GaAlO₃ (R32), (0001)-plane biaxial strain: -1%; MACE-MPA-0 (machine-learned potential); volume: 9.2 Å³/atom
thortveitite-type magnesium pyroarsenate, (010)-plane biaxial strain: +3%; PBEsol; volume: 12.4 Å³/atom; vs experiment: unstrained Mg2As2O7 (C2/m): volume 11.77 Å³/atom (diffraction)
BaAl₄ (I4/mmm), (001)-plane biaxial strain: +3%; PBE+D3; volume: 24.2 Å³/atom
GaAl5N6 (R3); PBE; volume: 10.8 Å³/atom
rorisite (CaFCl) (P4/nmm); r²SCAN; volume: 17.2 Å³/atom; vs experiment: volume 17.23 Å³/atom (diffraction)
YScIn₂N₄ (R3̄m), ordered R3̄m structure with 33% unlike-atom pairs; PET-MAD-S 1.6 (machine-learned potential); volume: 12.7 Å³/atom
niobium dioxide (Pa3̄); MACE-MPA-0 (machine-learned potential); volume: 11.2 Å³/atom; vs experiment: NbO2 (I41/a): volume 11.59 Å³/atom (diffraction)
Y2CoZn4Pb4 (Pmm2), +2% biaxial strain in the (010) plane; PBE; volume: 22.9 Å³/atom
CuInBr₄ (R3̄m); MACE-MPA-0 (machine-learned potential); volume: 30.0 Å³/atom
K₂TeOF₄ (Cmcm); PBEsol; volume: 18.0 Å³/atom; vs experiment: volume 17.95 Å³/atom (diffraction)
CuAsBr₄ (C2/m), 1.5 GPa; PBE+D3(BJ); volume: 24.3 Å³/atom
KYS₂ (R3̄m); PET-MAD-S 1.6+D3(BJ) (machine-learned potential); volume: 25.4 Å³/atom; vs experiment: volume 25.54 Å³/atom (293 K, diffraction)
marcasite-type ruthenium diantimonide; r²SCAN; volume: 21.5 Å³/atom; vs experiment: volume 21.05 Å³/atom (diffraction)
In₂Al₂AsSb₃ (Pmm2); r²SCAN; volume: 30.4 Å³/atom
chalcopyrite copper indium diselenide, (110)-plane biaxial strain: -0.5%; PBE; volume: 25.3 Å³/atom; vs experiment: unstrained CuInSe2 (I-42d): volume 24.29 Å³/atom (diffraction)
spinel cobalt gallate; SevenNet-0+D3(BJ) (machine-learned potential); volume: 10.6 Å³/atom